compound  space group  case  functional  remark  result  measured
Fe3Ni3O8  R-3m  -  DFT (PBEsol)  doubtful  formation energy from the elements -1.12 eV per atom  -
Ti₄ZrHfN₆  C2  -  DFT (PBEsol)  -  density 7.441 g/cm^3; mean nearest-neighbour (NN) spacing 2.122 Å; lattice parameter along the a axis 5.298 Å; b 9.189 Å; cell length c 5.299 Å; β (conventional cell) 109.4 deg  -
orthorhombic tin(II) selenide  Pnma  2D sheet, 1-layer  GLLB-SC  doubtful: the k-points may have missed a band edge, or a crossing of bands  calculated band gap 1.79 eV  SnSe (alpha phase, Pnma): band gap 1.4 eV (few layers, film, 6 layers, 4.2 K, scanning tunneling spectroscopy)
TiGeO₄  P2₁/c  (001) surface, 4.9-Å-thick slab  HSE06 hybrid DFT  -  calculated direct gap Eg,dir 4.308 eV  -